Within r²SCAN, the β-gallium(III) selenide (021) surface (Cc) is found to have a surface energy of 0.47 J/m².
lead zirconium tungsten oxide (Pb₁₅Zr₁₆WO₄₈) (P1) was studied in r²SCAN, where its cell volume per atom equals 14.4 Å^3/atom.
Within derived from HSE06, and from the study of doping limits (r2SCAN, against HSE06's band edges), SrGeSe2 (P21/c) is found to have a Fermi energy range ΔE_F between the two doping limits of 1.35 eV.
Within r2SCANh, SrMg15C8 (F-43m) is found to have a computed band gap with SOC of 1.56 eV, a density of 2.70 g cm⁻³ and a signed distance to the hull of all other phases (positive above) of 280 meV per atom.
Within r2SCAN+rVV10, antimony triazide (Sb(N₃)₃) (P-1) is found to have a density of 2.92 g cm⁻³, a signed distance to the hull of all other phases (positive above) of 606 meV per atom and a cohesive energy (E_coh) of 4.02 eV/atom.
rubidium mercury tin selenide (Rb₂HgSnSe₄) (I-42m) was studied in HSE06, where its computed minimum direct band gap equals 2.44 eV.
copper mercury aluminum sulfide (CuHg₂AlS₄) (I-42m) was studied in HSE06, where its computed energy band gap equals 1.48 eV.
Within a search for surface states (r2SCAN+rVV10), indium aluminum arsenide (In₇AlAs₈) (F-43m) is found to have a computed extension of empty surface states into the gap from the conduction band edge of 0.00 eV, a computed energy by which filled surface states extend into the bandgap of 0.00 eV and a computed total in-gap energy width of surface states of 0.00 eV.
Within HSE06, LiGe₂N₃ (Cmc2₁) is found to have a computed minimum direct band gap of 4.43 eV and a density of 4.87 g cm⁻³. In experiments on it, the band gap is 4.16 eV.
A (0001) slab of hafnium carbide (Hf₈C₅) (R-3m) was studied in r²SCAN, where its surface energy equals 2.45 J/m².
Within r²SCAN, yttrium bismuth selenide (Y₆BiSe₃) (P2₁/m) is found to have a shear modulus of 33 GPa and an E of 84 GPa.
hafnium ruthenium boride (HfRuB₂) (Pnma) was studied in r²SCAN, where its enthalpy of formation equals -0.78 eV/atom.
Within HSE06, rubidium hafnium fluoride (RbHfF₅) (Cmce) is found to have a computed minimum direct band gap of 9.15 eV and a computed band gap with SOC of 9.10 eV.
tetragonal Mo2B (I4/mcm) was studied in r²SCAN, where its density equals 9.24 g cm⁻³, its signed distance to the hull of all other phases (positive above) equals 24 meV per atom, its cohesive energy (E_coh) equals 6.14 eV/atom and its electronic density of states at the Fermi level N(E_F) equals 0.66 per eV per atom. In experiments on it, the density is 9.2 g/cm³ (tetragonal, 298 K).
Within r2SCAN+rVV10, lanthanum rhodium silicide (La₂RhSi) (Amm2) is found to have a B_0 of 69 GPa.
Within r²SCAN, a C interstitial defect (Cᵢ) in cobalt nickel silicide (CoNiSi₄) (P4/mmm) is found to have a binding energy of an extra carbon atom to the host lattice of -3.93 eV, a volume change on inserting one C atom of 11.9 Å3 and a change in total magnetic moment of the cell on adding one C atom of 0.69 μB.
Within PBEsol, Ta₄W intermetallic (I4/m) is found to have a density of 17.50 g cm⁻³, a signed distance to the hull of all other phases (positive above) of 0 meV per atom and an electronic density of states at the Fermi level N(E_F) of 1.05 per eV per atom.
TlO(CH4N2)(CH4PO3N2)(CH5PO3N2)2(OH)2 (P1) was studied in r2SCAN+rVV10, where its B_0 equals 26 GPa.
Within r²SCAN, Nb4GaC3 (P63/mmc) is found to have a density of 7.69 g cm⁻³, a signed distance to the hull of all other phases (positive above) of -14 meV per atom, a cohesive energy (E_coh) of 7.09 eV/atom and an electronic density of states at the Fermi level N(E_F) of 0.28 per eV per atom.
Within r²SCAN, MgSi₁₆O₃₂ (P2/m) is found to have a shear modulus of 21 GPa and an E of 47 GPa.
Within r2SCAN+U, Ni7O8 (Fm-3m) (element: Li) is found to have an avg. E_bind per interstitial Li atom of 3.20 eV, an average Li insertion potential vs. Li metal of 3.20 V, a volume expansion upon Li insertion of 0.7 % and an E_hull of the Li-filled phase (that phase excluded from the hull) of 10 meV per atom.
Within r2SCAN+rVV10, Cs₂GeTe₄ (Pnma) is found to have a minimum anti-site pair energy of 1.72 eV.
AsTeSe (C2/m) was studied in r²SCAN, where its enthalpy of formation equals -0.04 eV/atom.
Within r²SCAN, SrZrP2 (R-3m) is found to have a computed energy band gap of 0.00 eV.